DFT results

Formula & Symmetry & Functional & Calculated bandgap energy [eV] & experiment \\
\hline
lithium dihydrogen arsenate (LiH$_2$AsO$_4$) & Pna2$_1$, No. 33 & hybrid DFT (HSE06) & 6.3 & - \\
ilmenite CdTiO3 & R-3 & hybrid DFT (HSE06) & 4.7 & CdTiO3 (R-3): band gap 4.03 eV (film, 174.85 nm, UV-Vis transmission) \\
Pb$_3$SnTe$_4$ & R$\bar{3}$m, No. 166 & hybrid DFT (HSE06) & 0.9 & - \\
Hf$_3$InC & Pm$\bar{3}$m, No. 221 & DFT (r2SCAN) & 0.0 & - \\